Simulation summary

AsRuS in P21, monoclinic
functional: TM
reciprocal of the direction-averaged inverse hole effective mass: 1.036 m_0

C4H8N10O8 in P-1, triclinic, at 3 GPa
functional: rVV10
remark: doubtful
CBM effective mass: 4.23 m_0

R-Nb2O5 in C2/m, -1.2% uniaxial strain along [001]
functional: DFT (PBEsol)
V/N: 13.8 Å^3/atom
experiment: unstrained Nb2O5 (C2/m): volume = 14.64 Å³/atom (diffraction)

GeMgO3 in P4mm, tetragonal
functional: DFT (PBEsol)
CBM effective mass: 0.24 m_0

BeHg3S4 in P-43m, +1.2% biaxial strain in the (001) plane
functional: PET-OMat-S (machine-learned potential)
V/N: 23.3 Å^3/atom

NTlZr2 MAX phase
functional: AM05
density of states N(E) averaged over approximately E_F ± 0.2 eV: 0.436 states/eV per atom

CH3F2NOS in P-1, triclinic, at 1 GPa
functional: rVV10
remark: doubtful: two programs disagree under rVV10
reciprocal of the direction-averaged inverse hole effective mass: 4.991 m_0

lithium copper chloride Li4CuCl5 in R3m, rhombohedral
functional: MACE-MPA-0 (machine-learned potential)
remark: without LO-TO splitting
highest Γ-point phonon frequency: 397 cm^-1

cobalt nickel silicide CoNiSi4 in Pmmn, orthorhombic, -3% biaxial strain in the (100) plane
functional: MACE-MPA-0 (machine-learned potential)
elastic strain energy: 25.61 meV atom⁻¹
mean biaxial stress (tension positive): -10.90 GPa

SrTiH4 in R-3m
functional: vdW-DF-cx
bulk modulus B: 74 GPa

hafnium gold mercury carbide Hf4AuHgC2 in P-6m2, hexagonal
functional: DFT-LDA
calculated energy band gap: 0.00 eV

strontium manganese phosphide SrMnP in P4/nmm, tetragonal
functional: DFT (PBEsol)
V/N: 21.5 Å^3/atom

D024 Pt3Ti in P63/mmc, hexagonal, +1% biaxial strain in the (10-10) plane
functional: MEAM (force field)
V/N: 15.5 Å^3/atom
experiment: unstrained Pt3Ti (P-3m1): volume = 14.61 Å³/atom (diffraction)

Hg2PbSTe2 in P3m1, trigonal
functional: SG4
E_form: -0.16 eV/atom

intermetallic CeLi2Au3 in P4/mmm, tetragonal
functional: MS-B86bl
E_form: -0.56 eV/atom

indium yttrium selenide InYSe2 in C2/c, monoclinic, on the lattice of InBiSe2
functional: HSE06 hybrid DFT
calculated energy band gap: 0.00 eV

Ge2MnSe4 in C2/m, monoclinic, spins parallel
functional: LDA (VWN)
magnetization M: 0.37 Bohr magnetons per atom

intermetallic Mn2CoCd in F-43m, cubic
functional: WC
remark: not the ground state
density of states N(E) averaged over approximately E_F ± 0.2 eV: 1.089 states/eV per atom
average v_F: 1.564 10⁵ m/s
degree of spin polarisation around E_F: -15.92 %
maximum atom-resolved spin moment: 3.257 μ_B

BaCaHN in P63mc, hexagonal
functional: DD-RSH-CAM
calculated E_g (direct): 3.075 eV

intermetallic MnNi2 in P21/m, monoclinic, -3% uniaxial strain along [100]
functional: r2SCAN meta-GGA
V/N: 11.2 Å^3/atom

As3Ga4N in Pmm2, orthorhombic
functional: r2SCAN meta-GGA
E_form: -0.33 eV/atom

copper indium tin oxide CuInSn2O6 in R3, rhombohedral, -4.5% uniaxial strain along [0001]
functional: r2SCAN meta-GGA
a-axis length: 5.458 Å
cell length c: 14.07 Å
ρ: 7.022 g/cm³
nearest-neighbor distance averaged over all atoms: 2.048 Å
minimum first-shell distance around Sn: 2.033 Å
longest Sn bond length in the first coordination shell: 2.135 Å

barium silver aluminum fluoride BaAgAlF6 in P312, trigonal
functional: DFT (PBEsol)
k (193 nm): 0.280

ordered Sc0.2In0.6Al0.2N in Imm2, orthorhombic, +2% biaxial strain in the (001) plane
functional: GAM
elastic strain energy: 5.052 meV atom⁻¹
mean biaxial stress (tension positive): 2.755 GPa